Task: estimate the HSE12 result for HfTi2Pt4Sb4 (space group Ama2).
Answer: computed smallest direct gap 1.555 eV

Q: What does GLLB-SC give for Cd6S2Se3Te (space group Pm) (+1.6% uniaxial strain along [001], other dimensions held)?
A: The electron effective mass m* is 0.10 mₑ.

Task: estimate the PBEsol+D3(BJ) result for trigonal ordered Ga0.875Al0.125S (space group P3m1, no. 156) (+2% biaxial strain parallel to (0001)) (remark: doubtful).
Answer: electron effective mass m* 0.22 mₑ

Q: What does r2SCAN meta-GGA give for hexagonal AgCu3Au3In (space group P-6m2, no. 187)?
A: The average volume per atom is 16 Å3/atom.

Q: What does HSE06+D3 give for orthorhombic SbNS2Cl6 (space group Immm, no. 71) (under an applied pressure of 2 GPa)?
A: The cell length a is 6.877 Å, the b-axis lattice constant is 7.741 Å, the unit cell dimension c is 8.960 Å, the density ρ is 2.873 g/cc, the average nearest-neighbor distance is 2.097 Å and the minimum first-shell distance around Sb is 2.351 Å.
Experiment gives SbNS2Cl6 (Immm) a = 7.07, b = 7.976, c = 9.299 Å (diffraction, on the paper's own axes).

Task: estimate the PET-MAD-S 1.6 (machine-learned potential) result for tetragonal PoCl2 (space group P4/mmm, no. 123) (relaxed from Pmmm).
Answer: average volume per atom 28 Å3/atom
Experimentally, PoCl2 (Pmmm) has a volume of 23.77 Å³/atom (diffraction).

Q: What does r2SCAN0 give for rhombohedral LaCuF6 (space group R-3m, no. 166)?
A: The computed band gap E_g is 4.5 eV.

Task: estimate the HISS result for PuRhIn (space group P-62m) (remark: not the ground state).
Answer: mean density of states in a window of roughly ±0.2 eV centred on E_F 0.542 states/eV per atom, near-E_F spin polarization 11.07 % and largest local magnetic moment (spin contribution) 4.884 μ_B

Task: estimate the PBEsol+DMFT result for tetragonal Ti6RhCu (space group I4/mmm, no. 139).
Answer: maximum PM-phase persistent d-shell moment 0.160 μ_B, largest unscreened (instantaneous) d-shell local moment 1.670 μ_B and mass enhancement m*/m 1.196

Task: estimate the HSE06 hybrid DFT result for Bi2Se3 (space group P31c) (-1% biaxial strain in the (10-10) plane).
Answer: electron effective mass m* 0.23 mₑ
Experiment gives unstrained Bi2Se3 (trigonal, R-3m) an electron mass of 0.15 m_e (density-of-states).

Task: estimate the r2SCANh result for SrB2PbO6 (space group R-3).
Answer: computed smallest direct gap 4.200 eV

Task: estimate the HSE06 hybrid DFT result for NaAgTlAlS4 (space group I-4).
Answer: computed band gap E_g 2.2 eV

Q: What does SevenNet-0 (machine-learned potential) give for CsScZnF6 (space group P312)?
A: The elastic constant C44 is 9.14 GPa, the ν (Hill average) is 0.328, the isotropic aggregate V_P is 3.531 km/s, the polycrystalline shear wave velocity is 1.788 km/s and the Debye temperature from elastic constants is 221.8 K.

Task: estimate the vdW-DF2 result for tetragonal Hg2CdSTe2 (space group I-4m2, no. 119).
Answer: lowest q = 0 optical phonon frequency ν_opt (minus sign if imaginary) 14.11 cm^-1

Task: estimate the DFT (PBEsol) result for InGe2Te3 (space group Immm) (+3% biaxial strain in the (001) plane).
Answer: mean density of states in a window of roughly ±0.2 eV centred on E_F 0.417 states/eV per atom and mean biaxial stress (tension positive) 2.491 GPa

Task: estimate the DFT (PBEsol) result for a sheet of LiC12.
Answer: electron work function 3.4 eV